Calculated properties

When L12 TiPd<sub>3</sub> (-1.5% biaxial strain parallel to (111)) is calculated with SevenNet-l3i5 (machine-learned potential) (remark: without LO-TO splitting), the top optical phonon is 230 cm-1.
When Cd<sub>3</sub>Zn<sub>2</sub>Sn (P4/mmm, #123) is calculated with PET-MAD-S 1.6 (machine-learned potential) (remark: without LO-TO splitting), the top optical phonon is 144 cm-1.
We ran DFT (PBEsol) on NiAg7 (Fm-3m) (remark: without LO-TO splitting) and found that its top optical phonon is 204 cm-1.
When TiRu2Ge (Fm-3m) (+1.8% shear strain between [110] and [001]) is calculated with DFT (PBEsol) (remark: without LO-TO splitting), the top optical phonon is 248 cm-1.
When ZrMo2N (P4/nmm) is calculated with DFT (r2SCAN) (remark: doubtful; without LO-TO splitting), the top optical phonon is 554 cm-1.
When ordered BeBr<sub>1.5</sub>I<sub>0.5</sub> (Cm, #8) is calculated with r2SCAN+D3(BJ) (remark: without LO-TO splitting), the top optical phonon is 576 cm-1.
We ran DFT (r2SCAN) on RbLiGeF<sub>6</sub> (P312, #149) (shear strain of +3.6% between the [0001] and [1-100] directions) (remark: without LO-TO splitting) and found that its top optical phonon is 613 cm-1.
We ran SevenNet-0 (machine-learned potential) on L10 TiAl (remark: without LO-TO splitting) and found that its top optical phonon is 256 cm-1.
We ran DFT (PBEsol) on InGa3PSb3 (P3m1) (remark: without LO-TO splitting) and found that its top optical phonon is 332 cm-1.
When N (C2/c, #15) (under 2 GPa) is calculated with PBEsol+D3(BJ) (remark: without LO-TO splitting), the top optical phonon is 2441 cm-1. Experimentally, N2 (Pa-3) at ambient pressure has a highest zone-centre phonon of 2328 cm⁻¹ (Raman).
When Mo<sub>3</sub>Ir (Pm-3n, #223) (under 7.5 GPa) is calculated with DFT (r2SCAN) (remark: without LO-TO splitting), the top optical phonon is 289 cm-1.
We ran hybrid DFT (HSE06) on ScZrZn (P4/nmm, #129) (remark: without LO-TO splitting) and found that its top optical phonon is 212 cm-1.